First-principles data

formula, space group, case, theory, remark, result, lab value
CuSb2, "Pa-3, #205", -, r²SCAN+rVV10, -, crystallographic density Dx 7.73 g cm⁻³; cohesive energy 3.15 eV per atom; Fermi-level density of states 0.388 per eV per atom, -
MgNiFe2Mo2O8, "C2/m, #12", -, r²SCAN+U, -, compression modulus 184 GPa, -
SrCaAu2As2, "Pmma, #51", -, r²SCAN+rVV10, -, shear modulus 35 GPa; elastic modulus 90 GPa, -
BaZr4Si2, "P4_2/mnm, #136", -, r²SCAN, -, formation energy per atom -0.3 eV per atom, -
SrZnSn5, "P1, #1", -, r²SCAN, -, net magnetization 0.0 μB/atom, -
Na2Se2O7, C2/c, (011) surface, r²SCAN, perhaps lowered by a distortion, surface energy per unit area 0.2 J m⁻², -
CoFeF6, "P-1, #2", -, r²SCAN+U, -, crystallographic density Dx 3.30 g cm⁻³; E_hull (compound itself excluded from the hull) 17 meV per atom, -
SrO, "P6_222, #180", -, r²SCAN, -, cell volume per atom 19 Å^3/atom, SrO (Fm-3m): volume 14.99 Å³/atom (diffraction)
VSiO3, Cmcm, -, r²SCAN+U, -, spin-spiral energy gain over the lowest collinear state 0.0 meV per magnetic atom; spin rotation per unit length along the spiral propagation direction 0 ° per nm; angular deviation δθ from collinearity for the nearest twisted spin pair in the magnetic spiral 0.00 degrees; fraction of the spin-twist energy cost canceled by competing exchange interactions 75 %, -
GdIrO3, "I4/mmm, #139", -, r²SCAN, -, crystallographic density Dx 9.89 g cm⁻³; E_hull (compound itself excluded from the hull) 225 meV per atom; cohesive energy 6.02 eV per atom; Fermi-level density of states 0.31 per eV per atom, -
clinoenstatite (MgSiO3), P21/c, -, r²SCAN, -, cell volume per atom 10 Å^3/atom, volume 10.61 Å³/atom (diffraction)
Cr2Cu5Ga3, "P2_1/m, #11", -, r²SCAN, -, cell volume per atom 13 Å^3/atom, -
Na3Cu3O4, "P-1, #2", -, r²SCAN+U, -, calculated minimum direct energy gap 0.84 eV, -
SrCd2Te2O7, "C2, #5", -, AFQMC on cohesion (with the RPA's size correction), -, AFQMC atomization energy per atom 3.86 eV per atom; fraction of the cohesive energy due to electron correlation 54 %, -
FeInTh2PO5, "P4/nmm, #129", -, r²SCAN, -, net magnetization 0.0 μB/atom, -
Mg2FeH6, "Fm-3m, #225", -, r²SCAN, -, crystallographic density Dx 2.85 g cm⁻³; E_hull (compound itself excluded from the hull) -132 meV per atom; cohesive energy 2.78 eV per atom, density 2.76 g/cm³